How well do first-principles methods describe hcp Zn?

Poisson's ratio. Experiment gives 0.25 (hcp), 0.249 (isotropic), 0.24 (polycrystalline average) and 0.242 (single crystal, Hill average of measured single-crystal constants). Calculations give 0.268 with revPBE, 0.274 with GGA-PBEsol, 0.293 with DFT-LDA, 0.229 with HSEsol, 0.27 with PBE+D3, 0.262 with revPBE+D3, 0.253 with SCAN, 0.271 with OFR2, 0.259 with LAK, 0.346 with PET-OMAD-S (machine-learned potential), 0.26 with GGA-PBE, 0.266 with r²SCAN, 0.217 with HSE and 0.255 with rev-vdW-DF2.

C12. Measurements give 34.2 GPa (hcp) and 36.4 GPa (single crystal, 300 K). Calculations give 60.4 GPa with SCAN, 54.1 GPa with AM05, 54.7 GPa with vdW-DF3-opt2, 70.57 GPa with PET-OMAD-S (machine-learned potential), 49.7 GPa with r²SCAN, 54.1 GPa with GGA-PBEsol, 37 GPa with HSE, 44.4 GPa with GGA-PBE, 45.6 GPa with HSEsol, 52.7 GPa with optB86b-vdW, 33.1 GPa with LAK, 55.46 GPa with MACE-MPA-0 (machine-learned potential), 62.7 GPa with revTPSS and 64.4 GPa with DFT-LDA.

Lattice constant c. Measurements give 4.946 Å (hexagonal). Calculations give 4.584 Å with revTPSS, 5.172 Å with RPBE, 4.673 Å with revPBE+D3, 5.065 Å with HSE, 4.656 Å with DFT-LDA, 5.026 Å with optB86b-vdW, 4.796 Å with GGA-PBEsol, 5.277 Å with r2SCAN-L, 4.983 Å with r2SCANh, 4.759 Å with r2SCAN+D4, 4.92 Å with vdW-DF-cx, 5.085 Å with GGA-PBE, 4.954 Å with r²SCAN and 5.05 Å with PBE0.

Transverse speed of sound. In the lab it is 2440 m/s, or 2.44 km/s (rolled). Calculations give 2.29 km/s with rev-vdW-DF2, 2.41 km/s with DFT-LDA, 2.42 km/s with r²SCAN, 2.18 km/s with revPBE, 2.36 km/s with OFR2, 2.47 km/s with r2SCAN+D4, 2.43 km/s with GGA-PBEsol, 2.49 km/s with AM05, 1.338 km/s with CHGNet 0.3.0 (machine-learned potential), 2.3 km/s with GGA-PBE, 2.43 km/s with vdW-DF-cx, 2.21 km/s with optB88-vdW, 2.44 km/s with PBE+D3 and 2.55 km/s with revPBE+D3.

Volume. Measurements give 15.21 Å³/atom (diffraction). Calculations give 15.72 Å³/atom with vdW-DF2, 14.8 Å³/atom with rev-vdW-DF2, 15.04 Å³/atom with vdW-DF3-opt2, 15.36 Å³/atom with CHGNet 0.3.0 (machine-learned potential), 14.34 Å³/atom with r²SCAN, 15.14 Å³/atom with GGA-PBE, 15.16 Å³/atom with LAK, 15.22 Å³/atom with PBE0, 15.31 Å³/atom with HSE, 14.24 Å³/atom with PBE+D3, 14.79 Å³/atom with r2SCAN0, 13.56 Å³/atom with DFT-LDA, 14.6 Å³/atom with HSEsol and 14.14 Å³/atom with GGA-PBEsol.

Debye temperature. In the lab it is 234 K (3-layer polytype, calorimetric, Debye curve fitted where Cm = half of 3R), 329 K (compiled low-temperature limit), 308 K (calorimetric, from low-temperature specific heat) and 240 K (calorimetric, average over temperature range). Calculations give 308 K with OFR2, 304 K with optB86b-vdW, 281 K with revPBE, 327 K with MS2, 281 K with RPBE, 321 K with r²SCAN, 287 K with rev-vdW-DF2, 331 K with r2SCAN+D4, 287 K with vdW-DF3-opt2, 326 K with GGA-PBEsol, 331 K with DFT-LDA, 298 K with GGA-PBE, 340 K with HSE and 274 K with optB88-vdW.